ZrNbBi (I4/mmm) by r2SCAN+SOC => volume 22.4 Å³ per atom
orthorhombic Na2O (Pnma, no. 62) by DFT (r2SCAN) => volume 12.8 Å³ per atom [experiment: Na2O (Fm-3m): volume = 14.25 Å³/atom (diffraction)]
orthorhombic K3LiO2Rb2Te (Pmm2, no. 25) by SCAN+rVV10 => volume 29.9 Å³ per atom
hexagonal CuTe2Ti6 (P-62m, no. 189) by DFT-PBEsol => volume 17.1 Å³ per atom